KBaGa in Cmcm by DFT-r2SCAN -> width of the photon-energy interval showing hyperbolic behaviour 0.00 eV, C* 15, lightness in CIE L*a*b* colour space 69, redness (a*) 2, CIE b* 15, smallest eigenvalue of the plasma frequency tensor 1.78 eV
SrMgPd in Pnma by DFT-r2SCAN -> shear modulus 21 GPa, E 55 GPa
Mg2CdS3 in Fdd2 by r²SCAN, for one domain at 0 K -> magnitude of d33 along [001] 0.0 pC/N
Ni3Ge2 in R-3m by DFT-r2SCAN -> B0 163 GPa
Cd4TeSe3 in P-43m by B3LYP -> calculated direct band gap 1.44 eV, calculated Eg (with SOC) 1.24 eV, ρ 5.29 g/cm3, energy relative to competing phases 12 meV per atom
YNi4P2 in P42/mnm by DFT-PBEsol -> net spin moment 0.00 μ_B/atom
Sr3Ag4Ga4 (011) in Immm by DFT-r2SCAN -> E_vac − EF 2.91 eV
SrSiN2 in P21/c by r²SCAN+rVV10 -> shear modulus 39 GPa, E 104 GPa
Cu2MgGeSe4 in I-4 by r²SCAN with the gap of HSE06, with independent particles -> highest principal refractive index n_max (1550 nm) 2.99
rhombohedral bismuth iron oxide in R3c by r²SCAN+U+rVV10 -> B0 124 GPa; vs measured: bulk modulus = 100 GPa (powder, synchrotron XRD in a diamond anvil cell at room temperature)
TaMo8 in I4/mmm by DFT-r2SCAN -> ρ 11.03 g/cm3, energy relative to competing phases 1 meV per atom, DOS at EF 0.38 per eV per atom
Cs2Mg3SnP4 in Cm by Boltzmann equation in r²SCAN -> off-diagonal fraction κOD/κL at room temperature (BTE, r2SCAN) 3.81 %, highest-to-lowest directional ratio of lattice thermal conductivity κl at room temperature obtained by solving the BTE with r2SCAN force constants 2.36, minimum over directions of the lattice thermal conductivity κl at room temperature from r2SCAN Boltzmann transport 1.46 W m-1 K-1, ⟨Γ/ω⟩ (phonon BTE, r2SCAN, 300 K) 1.49 %, κl,avg at room temperature (r²SCAN) 2.33 W m-1 K-1
Sn7GeO16 in Immm, temperature: 300, mass of: Ge, mass: 28.1 by Boltzmann equation in r²SCAN, with Ge's mass set to 28.1 -> relative weight of four-phonon processes in the scattering of heat-conducting phonons at room temperature after changing the mass of one atomic species (r2SCAN Boltzmann transport) 3.0 %, phonon mean free path at 50% cumulative lattice thermal conductivity at room temperature (BTE, r2SCAN, one element's mass changed) 87.6 nm, r2SCAN phonon thermal conductivity in the a direction at room temperature from Boltzmann transport theory with one element's mass artificially altered 25.66 W m-1 K-1, b-axis lattice thermal conductivity at room temperature (BTE, r2SCAN) with the atomic mass of one element changed 23.86 W m-1 K-1, κL along c at room temperature (r2SCAN BTE, mass of one atomic species changed) 26.60 W m-1 K-1
Ti2Pt (102) in I4/mmm by DFT-r2SCAN -> γ_surf 2.09 J m⁻²
MgIr2Be2 in P4/mbm by the Boltzmann equation for a metal (on r²SCAN's electron-phonon coupling, with PBEsol's spin-orbit correction) -> electron λ_mfp (300 K, r2SCAN, any SOC correction applied) 7.6 nm, resistivity due to electron-phonon scattering at room temperature 43.16 μΩ-cm, ρ(300 K) for 8 nm × 8 nm wire (r2SCAN, SOC-corrected where applicable) 60.6 μΩ-cm, electron transport relaxation time τtr at room temperature (Drude model, r2SCAN, incl. any SOC correction) 13.2 fs, resistivity along the most resistive direction divided by that along the least resistive (r²SCAN, any spin-orbit correction included) 2.63, r2SCAN electron-phonon resistivity at room temperature in the lowest-resistivity direction, including any SOC correction 34.23 μΩ-cm
SrCa(O2)2 in P4/mmm by DD-RSH-CAM with spin-orbit coupling -> calculated lowest direct band-to-band transition energy minus band gap in DD-RSH-CAM 0.00 eV